According to r2SCAN, Sc$_4$Ag$_2$MgAl (space group R$\bar{3}$m, No. 166) has a formation energy of -0.3 eV per atom.
According to r2SCAN, RuAl2 (space group Fddd) (+1% biaxial strain in the (001) plane) has a lattice parameter a of 4.754 Å, a lattice constant b of 8.059 Å, a c-axis length of 8.741 Å, a calculated density of 6.150 g/cm^3, a ⟨d$_{NN}$⟩ of 2.566 Å and a shortest Ru–neighbor distance in the first coordination shell of 2.566 Å. In experiments on RuAl2 (orthorhombic TiSi2 type, Fddd), a = 8.011, b = 4.716, c = 8.788 Å (ceramic, powder XRD, on the paper's own axes). In experiments on unstrained RuAl2 (Fddd), the density is 6.206 g/cm³ (X-ray).
At the vdW-DF3-opt1 level, CSe2 (space group P42/mnm) (at 2 GPa) shows a lowest optical phonon frequency at Γ (imaginary shown as negative) of 49.56 cm^-1.
At the HSE06+D3(BJ) level, Ti$_3$PtS$_8$ (space group R$\bar{3}$m, No. 166) (at 4.5 gigapascals) shows a computed minimum direct energy gap of 0.505 eV.
At the LDA level, Sr$_2$HfSnSe$_6$ (space group P4mm, No. 99) shows an average DOS within approximately ±0.2 eV of the Fermi level of 0.417 states/eV per atom.
According to PBEsol, Ag$_2$BiAsSe$_4$ (space group Imma, No. 74) (at 1 gigapascals) has a computed E$_{gap}$ of 0.0 eV.
According to HSE06, LiAg2VS3Se (space group Cm) has a formation energy of -0.7 eV per atom.
According to r2SCAN, InGeBi (space group Cm, No. 8) (keeping the InGeSb lattice) has an average DOS within approximately ±0.2 eV of the Fermi level of 0.382 states/eV per atom, an isotropic shear modulus μ (Hill approximation) of 23.17 GPa, an aggregate Young's modulus Y (VRH) of 61.95 GPa, a ν (Hill average) of 0.337, a speed of sound (longitudinal, polycrystalline) of 3.272 km/s and a shear sound speed (polycrystalline) of 1.623 km/s.
According to PBEsol, Ag8Al (space group I4/mmm) has a C$_{44}$ of 52.63 GPa, a ν (Hill average) of 0.370, a speed of sound (longitudinal, polycrystalline) of 4.070 km/s, a shear sound speed (polycrystalline) of 1.848 km/s and a Debye temperature from elastic wave velocities of 243.8 K.
According to PET-OMat-S (machine-learned potential), ZnCd$_2$HgS$_4$ (space group I$\bar{4}$2m, No. 121) has a formation energy of -0.6 eV per atom.
At the rev-vdW-DF2 level, PdS$_2$Br$_6$ (space group P$\bar{1}$, No. 2) (at 4 gigapascals) shows an electron effective mass of 0.43 m₀.
At the r2SCAN level, CoInNi4 (space group Pm) shows a cell volume per atom of 12 Å³ per atom.
According to PBEsol, Ba$_2$CoKN (space group P4/mmm, No. 123) has an average DOS within approximately ±0.2 eV of the Fermi level of 0.722 states/eV per atom, a C$_{11}$ of 58.89 GPa, a C$_{12}$ of 8.28 GPa, a C$_{13}$ of 17.70 GPa, a C$_{33}$ of 169.5 GPa and a C$_{44}$ of 17.65 GPa.
At the SCAN level, Sc5PSe4 (space group I4/m) shows a computed E$_{gap}$ of 0.0 eV.
At the r2SCAN+D3(BJ) level, TiPt2Se6 (space group C2/m) shows a computed minimum direct energy gap of 0.298 eV.
At the PBEsol level, YbPt$_5$ (space group P6/mmm, No. 191) (+2.4% [0001] uniaxial strain, lateral dimensions fixed) (remark: doubtful: two programs disagree under PBEsol) shows an average DOS within approximately ±0.2 eV of the Fermi level of 0.620 states/eV per atom and an E$_{strained}$ − E$_{unstrained}$ of 12.43 meV per atom.